* PbMg$_2$, (110)-oriented film, ca. 10 Å thick, outermost lead exchanged for cadmium: HSE03 (remark: doubtful: this k-mesh is coarse for a metal) work function 3.77 eV
* AgBiCrMoO8 in I-4: PBE+U (remark: doubtful) hole mass (harmonic mean over directions) 6.384 m_e
* Sn$_2$SSe in #38, ultrathin sheet, 1-layer-thick film: rev-vdW-DF2 theoretical band gap 1.04 eV
* HfSrC$_3$N$_6$ in #146, $\mathrm{Ca_{Sr}}$, 1/4 substitution: DFT (PBEsol) substitution energy 0.10 eV
* Bi$_2$ZrCa in #166, (11-20) face, thickness t = 6.5 Å: DFT (PBE) work function 3.81 eV
* orthorhombic PdGe, neutral $\mathrm{V_{Ge}}$, supercell size: 32 atoms, chemical potential limit: Ge-rich: r2SCAN meta-GGA formation energy 1.18 eV
* Ca5ZnO6 in P2/m: MACE-MPA-0 (machine-learned potential) volume 13.4 Å³/atom
* Ga$_2$InP$_3$ in #156, (11-20) face, thickness t = 5.9 Å: PBE+D3(BJ) (remark: doubtful: it includes the strain energy of another functional's geometry) surface energy 0.96 J/m2
* MoTiP$_2$ in #44, (010) face, thickness t = 4.9 Å: DFT-LDA (remark: doubtful: the average over energy may be far from the value at the Fermi level itself, and can even change the other way) density of states within about 0.2 eV of the Fermi level 0.796 states/eV per atom
* In4TeSeS2 in Pm: r2SCAN+D3(BJ) formation energy -0.62 eV/atom
* AcH$_2$ in #225: r2SCAN meta-GGA volume 17.3 Å³/atom
* Hf$_2$S in #194: DFT (PBEsol) density of states within about 0.4 eV of the Fermi level 0.429 states/eV per atom
* Ag$_2$ClBr in #166, (11-20) face, thickness t = 7.9 Å: DFT (PBEsol) ionization energy 5.64 eV
* SnSi$_2$ in #119, (100) face, film thickness: 6.2 Å, termination: H: HSE06@PBE ionization energy 4.97 eV
* beta-tin-type InSb in #119, $\mathrm{Sn_{Sb}}$, 25% Sn doping, -0.8% biaxial strain in the (001) plane: DFT (PBE) density of states within about 0.4 eV of the Fermi level 0.410 states/eV per atom
* Ni$_3$CoSi$_4$ in #11, (001) face, thickness t = 7.7 Å: MACE-MPA-0 (machine-learned potential) surface energy 1.78 J/m2
* ZrO$_2$ in #137, (100) face, thickness t = 7.2 Å: DFT (PBEsol) ionization energy 5.88 eV
* HfTi4S3Se7 in P3m1: r2SCAN+D3(BJ) lattice constant a 3.545 Å, lattice constant c 29.83 Å
* Mo3SnS8 in P-6m2, Re substituting for Mo (site 2 of 2), 16.7% Re: rev-vdW-DF2 lattice constant a 3.289 Å, lattice constant c 24.27 Å, mean distance from the doped site to its 6 nearest neighbours 2.402 Å, change in volume per atom 0.191 %
* WTe$_2$, ultrathin sheet: DFT (PBE) electron affinity 3.60 eV
* C40 NbSi$_2$, (0001) face, thickness t = 10.9 Å: r2SCAN meta-GGA mean distance to the nearest neighbour 2.576 Å, distance between the film's outermost nuclei 8.835 Å, shortest distance between two atoms 2.548 Å
* WN in P3m1, under +1% of biaxial strain in the (0001) plane: DFT (PBEsol) lattice constant a 2.876 Å, lattice constant c 2.849 Å
* TaSiC$_2$ in #186, (10-10) face, thickness t = 13.9 Å: vdW-DF-cx (remark: doubtful: it includes the strain energy of another functional's geometry) surface energy 1.97 J/m2
* 2H-SiC in P63mc, (11-20) surface, 9.3 Å film, hydrogen-capped: PBE0@PBE electron affinity 1.56 eV
* zinc blende SiGe: DFT-LDA volume 20.9 Å³/atom
* SnGeSe4 in P2/m, sheet, 2 layers: PBE+D3(BJ) mean distance to the nearest neighbour 2.613 Å, height between the outermost atoms 9.102 Å, mean spacing of the layers 5.952 Å
* Bi$_2$GdO$_4$I in #123: DFT (PBEsol) lattice constant a 3.918 Å, lattice constant c 9.506 Å; vs measured: a = 3.926, c = 9.578 Å (diffraction)
* BN in F-43m, (110) surface, 9.0 Å film: DFT (PBEsol) electron affinity 4.49 eV; vs measured: BN (cubic, F-43m): electron affinity -0.3 eV
* VTiGe$_4$ in #22, (110) face, thickness t = 4.2 Å: DFT (PBEsol) density of states within about 0.2 eV of the Fermi level 0.594 states/eV per atom
* GeSi$_2$ in #1: DFT-LDA theoretical widest gap near the Fermi level 0.438 eV, theoretical gap between filled and empty levels 0.438 eV
* PtRhRu$_2$ in #156: revPBE density of states within about 0.4 eV of the Fermi level 1.202 states/eV per atom
* SnHfO$_4$ in #14, (010) face, thickness t = 4.8 Å: DFT (PBE) (remark: doubtful: it includes the strain energy of another functional's geometry) surface energy 1.17 J/m2